DFT results

At the PBEsol level, KSe (P-62m) (remark: doubtful) shows a mean high-frequency relative permittivity of 3.810 and a n_avg (long-wavelength limit, mean over directions) of 1.952.
At the PBEsol level, NaI (Fm-3m) shows a mean high-frequency relative permittivity of 3.471, a n_avg (long-wavelength limit, mean over directions) of 1.863 and a n_e − n_o of 0.000. Experiment gives NaI (Fm-3m) an electronic permittivity of 2.91 (NaCl structure, square of refractive index) and a refractive index of 1.85 (emission peak 415 nm).
At the PBEsol level, Ca2BiCl (P3m1) (on the lattice of Ca2SbCl) (remark: doubtful) shows a mean high-frequency relative permittivity of 6.444 and a n_avg (long-wavelength limit, mean over directions) of 2.538.
At the PBE level, Li3N (P6/mmm) (-3% biaxial strain in the (10-10) plane) shows a mean high-frequency relative permittivity of 5.853.
According to PBE, Mg4S2SeTe (P3m1) (-3% biaxial strain in the (0001) plane) (remark: doubtful) has a mean high-frequency relative permittivity of 4.719 and a n_avg (long-wavelength limit, mean over directions) of 2.172.
According to PW91, zinc-blende GaP has a mean high-frequency relative permittivity of 10.65, a n_avg (long-wavelength limit, mean over directions) of 3.264 and a n_e − n_o of 0.000. In the lab, it shows an electronic permittivity of 9.1 (300 K) and a refractive index of 3.36 (at 640 nm).
At the PBE level, zinc-blende AlP (F-43m) (+0.8% uniaxial strain along [110]) shows a mean high-frequency relative permittivity of 8.088 and a n_avg (long-wavelength limit, mean over directions) of 2.844. As measured, unstrained AlP (F-43m) has a refractive index of 3.03 (near the band-gap wavelength). As measured, unstrained AlP (zinc-blende, F-43m) has an electronic permittivity of 7.5.
At the PBE level, GaYN2 (P3m1) (remark: doubtful) shows a mean high-frequency relative permittivity of 7.449 and a n_avg (long-wavelength limit, mean over directions) of 2.729.
At the PBE level, Zn2STe (P-4m2) (-3% biaxial strain in the (001) plane, other dimensions held) (remark: doubtful) shows a mean high-frequency relative permittivity of 7.580.
At the r2SCAN+D4 level, CdGaAlSe4 (I-4) shows a mean high-frequency relative permittivity of 5.973, a n_avg (long-wavelength limit, mean over directions) of 2.444 and a n_e − n_o of 0.005.
At the PBE level, LiRuN (P63mc) (remark: doubtful) shows a mean high-frequency relative permittivity of 21.69 and a n_avg (long-wavelength limit, mean over directions) of 4.657.
At the PBEsol level, CsCuO2 (Cmcm) (+1.5% biaxial strain in the (001) plane, other dimensions held) (remark: doubtful) shows a mean high-frequency relative permittivity of 3.948 and a n_avg (long-wavelength limit, mean over directions) of 1.987.
At the PBEsol+U level, TiO2 (Pnma) shows a mean high-frequency relative permittivity of 4.075 and a n_avg (long-wavelength limit, mean over directions) of 2.019. In the lab, TiO2 (phase not stated) shows a refractive index of 2.9 (at 488 nm, 298 K). In the lab, TiO2 (rutile, P42/mnm) shows an electronic permittivity of 7.37 (weighted mean over directions).
According to LDA, CsCl-type RbI (Pm-3m) has a mean high-frequency relative permittivity of 3.556, a n_avg (long-wavelength limit, mean over directions) of 1.886 and a n_e − n_o of 0.000. Experimentally, RbI (Fm-3m) has an electronic permittivity of 2.59. Experimentally, RbI (cubic, Fm-3m) has a refractive index of 1.6474 (at 589 nm, 298 K).
At the PBE+D3(BJ) level, W2S3Se (P3m1) (+1% biaxial strain in the (0001) plane, other dimensions held) (remark: doubtful) shows a mean high-frequency relative permittivity of 12.10 and a n_avg (long-wavelength limit, mean over directions) of 3.478.
According to PBE+D3(BJ), Al4Te2SeS (P3m1) (remark: doubtful) has a mean high-frequency relative permittivity of 7.629.
According to PBEsol, BSb (F-43m) has a mean high-frequency relative permittivity of 11.32.
At the PBE+D3(BJ) level, Ti2CO2 (I-4m2) (remark: doubtful) shows a mean high-frequency relative permittivity of 8.481.
According to PBEsol, HfTiO4 (P4/mmm) (on the lattice of HfZrO4) (remark: doubtful) has a mean high-frequency relative permittivity of 8.001 and a n_avg (long-wavelength limit, mean over directions) of 2.829. Measurements on HfTiO4 (orthorhombic, Pbcn) find a refractive index of 2.2 (film, at 550 nm, annealed, XPS Hf:Ti 0.38:0.62).
At the LDA level, SnGe2Si3N8 (C2/m) (remark: doubtful) shows a mean high-frequency relative permittivity of 6.091.
According to PBE, Cs2AgInCl6 double perovskite (Fm-3m) (at 1 GPa) (remark: doubtful) has a mean high-frequency relative permittivity of 3.745 and a n_avg (long-wavelength limit, mean over directions) of 1.935.
At the PBE level, TiSiO4 (P-421m) shows a mean high-frequency relative permittivity of 5.890.
According to PBE+D3(BJ), SnSSe (I212121) (remark: doubtful) has a mean high-frequency relative permittivity of 7.457 and a n_avg (long-wavelength limit, mean over directions) of 2.731.
At the PBEsol level, Ga6PN5 (P31m) (+1.5% biaxial strain in the (0001) plane, other dimensions held) (remark: doubtful) shows a mean high-frequency relative permittivity of 7.285.
At the LDA level, Sr2HfGeO6 (Fm-3m) shows a mean high-frequency relative permittivity of 4.338, a n_avg (long-wavelength limit, mean over directions) of 2.083 and a n_e − n_o of 0.000.
At the PBEsol level, Na2PdC2 (P-3m1) (+2% biaxial strain in the (0001) plane, other dimensions held) (remark: doubtful) shows a mean high-frequency relative permittivity of 7.831 and a n_avg (long-wavelength limit, mean over directions) of 2.798.
At the PBE level, tetragonal ZrOS (P4/nmm) (+1.5% biaxial strain in the (001) plane) (remark: doubtful) shows a mean high-frequency relative permittivity of 10.30 and a n_avg (long-wavelength limit, mean over directions) of 3.209.
At the LDA level, alpha-cristobalite SiO2 shows a mean high-frequency relative permittivity of 2.271, a n_avg (long-wavelength limit, mean over directions) of 1.507 and a n_e − n_o of -0.004. When SiO2 (P41212) is measured, the electronic permittivity is 2.2 (along c), the refractive index is 1.487 (low-cristobalite, at 589 nm, 298 K, synthetic, mean index, white light, immersion) and the size of the birefringence is 0.003 (β-cristobalite (low), at 589 nm).
At the PBEsol level, CsCl (Fm-3m) (on the lattice of RbCl) shows a mean high-frequency relative permittivity of 2.754, a n_avg (long-wavelength limit, mean over directions) of 1.660 and a n_e − n_o of 0.000. In experiments on unstrained CsCl (Pm-3m), the refractive index is 1.64 (at 589.3 nm). In experiments on unstrained CsCl (phase not stated), the electronic permittivity is 2.6 (from n squared).
At the PBEsol level, Li2HOCl (Pnma) shows a mean high-frequency relative permittivity of 2.309 and a n_avg (long-wavelength limit, mean over directions) of 1.520.
According to PBE, InGaAl2N4 (P3m1) (remark: doubtful) has a mean high-frequency relative permittivity of 5.826 and a n_avg (long-wavelength limit, mean over directions) of 2.414.
At the PBE level, PbSi9 (I-4) (remark: doubtful) shows a mean high-frequency relative permittivity of 15.64 and a n_avg (long-wavelength limit, mean over directions) of 3.955.